Formula & Symmetry & System & Method & Remark & Formation energy [eV per atom] & observed \\
\hline
orthorhombic InPS3 & No. 71 & - & DFT (PBE) & - & -0.25 & - \\
tetragonal Sb2Se8I & No. 97 & - & TPSS & doubtful: it includes the strain energy of another functional's geometry & 0.03 & - \\
orthorhombic MgPb2S2Se & No. 44 & - & PET-OMat-S (machine-learned potential) & - & -0.76 & - \\
Ta2O5 & I4/mmm & - & DFT (PBE) & doubtful: it includes the strain energy of another functional's geometry & -2.83 & Ta2O5 (phase not stated): formation enthalpy -2050 kJ/mol (293 K) \\
tetragonal PbSnO2Te & No. 107 & - & r2SCAN meta-GGA & doubtful: it includes the strain energy of another functional's geometry & -1.03 & - \\
monoclinic InGaTe3 & No. 12 & - & DFT (PBEsol) & - & -0.15 & - \\
HfTi3Se5O3 & Pmm2 & - & r2SCAN meta-GGA & doubtful: it includes the strain energy of another functional's geometry & -1.88 & - \\
trigonal ordered Mg0.25Cd0.25Zn0.5O & No. 156 & - & SevenNet-0 (machine-learned potential) & - & -1.63 & - \\
trigonal ordered Cd0.25Hg0.25Zn0.5Se & No. 156 & P3m1 order with 10% unlike pairs & RPBE+D3 & doubtful: it includes the strain energy of another functional's geometry & -0.47 & - \\
fluorite-type PtAl2 & Fm-3m & - & DFT (PBE) & - & -0.87 & formation enthalpy -252 kJ/mol, or -0.8706 eV/atom (quoted from the de Boer and Pretorius compilations) \\
tetragonal ScHF2 & No. 123 & - & SevenNet-l3i5 (machine-learned potential) & - & -2.74 & - \\
tetragonal ordered MgS0.8Se0.2 & No. 119 & - & DFT (PBEsol) & - & -1.37 & - \\